Computed values

When C26H26S2 (P-1) (under 1 GPa) is calculated with r²SCAN+D3(BJ), the first-shell C bond distance (max.) is 1.497 Å and the volumetric change is -7.152 %. We ran PET-OMat-S (machine-learned potential) on NaIBr2 (R-3m) and found that its isotropic shear modulus μ (Hill approximation) is 2.62 GPa, its E_VRH is 7.30 GPa, its elastic constant C11 is 11.58 GPa, its elastic constant C12 is 6.70 GPa, its elastic constant C13 is 10.37 GPa and its elastic constant C33 is 45.81 GPa. We ran DFT-LDA on Mo5Cr3 (Cmmm) and found that its density of states within about 0.2 eV of the Fermi energy is 0.711 states/eV per atom. When Sc2CoSn (P4/mmm) is calculated with PBEsol+DMFT, the largest screened d-shell local moment in the paramagnetic phase is 0.444 μ_B, the largest equal-time local magnetic moment of any d shell is 1.474 μ_B and the ratio of the quasiparticle effective mass to the band mass is 1.489. When CdBH5 (C2/c) is calculated with GGA-PBEsol, the volume per atom is 9.7 Å3/atom. When Ti6PdSe2 (P-62m) (lattice parameters set to Zr6PdSe2 values) is calculated with r2SCAN meta-GGA, the bulk modulus is 44 GPa. When HgMn6Te7 (I-4m2) is calculated with MACE-MPA-0 (machine-learned potential), the isotropic shear modulus μ (Hill approximation) is 12.22 GPa, the E_VRH is 33.18 GPa, the elastic constant C11 is 59.30 GPa, the elastic constant C12 is 24.18 GPa, the elastic constant C13 is 33.59 GPa and the elastic constant C33 is 47.95 GPa. We ran r²SCAN-L on Cu3Li (Pm-3m) and found that its formation energy is -0.03 eV atom⁻¹. When Rb2GeSb2 (Ibam) is calculated with r2SCAN meta-GGA, the electron band mass is 1.43 mₑ. When SrLa2SnO6 (R-3) is calculated with PBEsol+D3, the harmonic average of the effective mass of holes over crystal directions is 1.203 mₑ. When NiMo8 (I4/mmm) is calculated with PET-OMat-S (machine-learned potential), the bulk modulus is 233 GPa. We ran SCAN+rVV10 on Sc3GeN2 (P63/mmc) (under 6 GPa) and found that its theoretical VBM–CBM gap is 0.00 eV. When ZrHfO4 (R-3m) is calculated with optB86b-vdW, the volume per atom is 10.9 Å3/atom. We ran r²SCAN+D3(BJ) on NbMo2S3Se3 (P3m1) (uniaxial strain ∥ [1-100]: +1%) and found that its lattice constant a is 3.312 Å, its c is 18.71 Å, its density is 5.811 g cm⁻³, its mean nearest-neighbour distance is 2.467 Å, its shortest center-to-vertex distance in the S coordination polyhedron is 2.420 Å and its first-shell S bond distance (max.) is 2.450 Å. When Hf2N2Se (P63/mmc) is calculated with RPA@r²SCAN, the formation energy is -1.77 eV atom⁻¹. We ran HSE06 hybrid DFT on BiVO4 (Cmcm) and found that its theoretical VBM–CBM gap is 3.19 eV. We ran AM05 on cubic HgTe (F-43m) and found that its formation energy is -0.18 eV atom⁻¹. In the lab, it shows a formation enthalpy of -7.6 kcal/mol (298 K). When TiCoNi4Al8 (P2/m) is calculated with GGA-PBEsol, the magnetic moment per atom is 0.07 μB per atom. When Rb2AgCl (Cmcm) is calculated with GGA-PBEsol (remark: without LO-TO splitting), the highest-frequency Γ mode without LO–TO splitting is 146 cm⁻¹. We ran r2SCAN meta-GGA on cubic Laves phase ZrCo2 and found that its density of states within about 0.2 eV of the Fermi energy is 1.217 states/eV per atom, its isotropic shear modulus μ (Hill approximation) is 92.30 GPa, its E_VRH is 240.1 GPa, its elastic constant C11 is 302.2 GPa, its elastic constant C12 is 150.5 GPa and its elastic constant C44 is 105.3 GPa. As measured, it has a C11 of 233 GPa. When C4H16Cl4FeN2 (P21/c) is calculated with LDA+U, the magnetic moment per atom is 0.15 μB per atom. When Zr3GaN (Cmcm) (uniaxial strain ∥ [001]: +1%) is calculated with r2SCAN meta-GGA, the volume per atom is 17.2 Å3/atom. We ran GGA-PBEsol on Ta3Mo5 (P4/mmm) and found that its volume per atom is 16.1 Å3/atom. When Cs2VI5Br (I4mm) is calculated with DFT-LDA (remark: doubtful: it includes the strain energy of another functional's geometry), the formation energy is -1.48 eV atom⁻¹. When rhombohedral CuScO2 is calculated with r2SCAN meta-GGA, the formation energy is -2.60 eV atom⁻¹. When VFePd4 (Cmmm) is calculated with GGA-PBEsol (remark: doubtful), the volume per atom is 13.8 Å3/atom. When Ta4Mo3 (C2/m) ((001) plane strained biaxially by +1%) is calculated with WC, the density of states within about 0.2 eV of the Fermi energy is 0.703 states/eV per atom. We ran r²SCAN+D3(BJ) on InOBr (Pmmn) (on the lattice of TlOBr) and found that its isotropic shear modulus μ (Hill approximation) is 16.57 GPa, its E_VRH is 38.60 GPa and its Poisson's ratio (Hill) is 0.165. We ran MGGAC on VRh (Cmmm) ((001) plane strained biaxially by -1%) and found that its density of states within about 0.2 eV of the Fermi energy is 0.523 states/eV per atom and its mean magnitude of the group velocity on the Fermi surface is 3.394 10⁵ m/s. When C6H6N2O4S (Cc) (under 1.5 GPa) is calculated with rVV10, the volume per atom is 9.4 Å3/atom. When C6H6N2O4S (Cc) at ambient pressure is measured, the volume is 10.65 Å³/atom (291 K, diffraction). When V2NbB4 (Immm) is calculated with rev-vdW-DF2, the density of states within about 0.2 eV of the Fermi energy is 0.400 states/eV per atom. We ran GAM on B6PN3Sb2 (P3m1) and found that its density of states within about 0.4 eV of the Fermi energy is 0.194 states/eV per atom.